{"compound": "hexagonal Gd2O2S", "space_group": "P-3m1, no. 164", "method": "GGA-PBE", "largest spin moment on one atom [μB]": 6.772, "observed": "ordered moment = 6.78 μB (powder, for Gd, 1.8 K, magnetisation plateau above 12 T)"}
{"compound": "(11-20) Hg1 Te2 Zn1 surface", "space_group": "R3m, no. 160", "system": "film 4.4 angstroms in thickness", "method": "GGA-PBEsol", "theoretical band gap [eV]": 1.71}
{"compound": "(10-10) Br1 Cl1 K2 surface", "space_group": "R-3m, no. 166", "system": "film 3.8 angstroms in thickness", "method": "DFT-LDA", "theoretical band gap [eV]": 3.33}
{"compound": "(001) orthorhombic Ca3NAs surface", "system": "film 13.3 angstroms in thickness", "method": "PBE+D3(BJ)", "theoretical band gap [eV]": 0.48}